[r²SCAN] NiPd3Au2 [Cmmm]: E_f = 0.0 eV/atom
[r²SCAN+U] FrCuMnF6 [P-1, triclinic]: E_f = -2.6 eV/atom
[r²SCAN0] cubic GaV4S8: E_f = -1.4 eV/atom
[r²SCAN+rVV10] Cs2TlTa6Cl18 [R-3, rhombohedral]: E_f = -1.7 eV/atom
[r²SCAN] Ba7Bi(BO3)6 [R-3]: E_f = -2.8 eV/atom
[r²SCAN0] V5Si3 [I4/mcm]: E_f = -0.7 eV/atom; vs lab value: formation enthalpy = -472 kJ/mol, or -0.6115 eV/atom (powder, calorimetry)
[MS2] A15 Nb3Sn [Pm-3n]: E_f = -0.3 eV/atom; vs lab value: NbSn0.3333 (alloy, Pm-3n): formation enthalpy = -21.59 kJ/mol (298 K, Knudsen effusion mass spectrometry at high temperature)
[r²SCAN+rVV10] Mg2ScI6 [P-1, triclinic]: E_f = -1.2 eV/atom
[r²SCAN] Hf2Bi [I4/mmm]: E_f = -0.2 eV/atom
[r²SCAN+U+rVV10] K2Hg2NiBr8 [C2/m, monoclinic]: E_f = -1.0 eV/atom
[r²SCAN] Ca8AgZn2 [C2/m, monoclinic]: E_f = -0.1 eV/atom
[PBE0] orthorhombic platinum monogermanide: E_f = -0.6 eV/atom; vs lab value: formation enthalpy = -90.79 kJ/mol (direct synthesis calorimetry)
[r²SCAN] NbFe0.25Rh0.75P [Pnma, orthorhombic], substitutionally disordered alloy: E_f = -0.9 eV/atom
[r²SCAN] Ca6Ge2N [Fm-3m]: E_f = -0.8 eV/atom
[r²SCAN] Tl3CrTi2S6 [C2/m, monoclinic]: E_f = -1.1 eV/atom
[r²SCAN] La6IO12 [R-3, rhombohedral]: E_f = -3.0 eV/atom
[r²SCAN] Y2NiP [P21/m, monoclinic]: E_f = -1.0 eV/atom
[r²SCAN] Ba2AlGe [P21/m]: E_f = -0.5 eV/atom
[r²SCAN] Sm3Ir2Si2 [Cmcm]: E_f = -1.0 eV/atom
[revPBE] zirconium trichloride [P63/mcm, hexagonal] (remark: it relaxed far from the starting structure): E_f = -1.8 eV/atom; vs lab value: ZrCl3 (phase not stated): formation enthalpy = -719.6 kJ/mol
[r²SCAN0] L12 ErPt3: E_f = -1.2 eV/atom; vs lab value: formation enthalpy = -370 kJ/mol (by direct synthesis calorimetry)
[r²SCAN+rVV10] La4C2S [C2/m, monoclinic]: E_f = -0.9 eV/atom
[r²SCAN] cubic Laves phase SmRu2: E_f = -0.2 eV/atom
[r²SCAN] La5Ge6 [Cmmm]: E_f = -0.9 eV/atom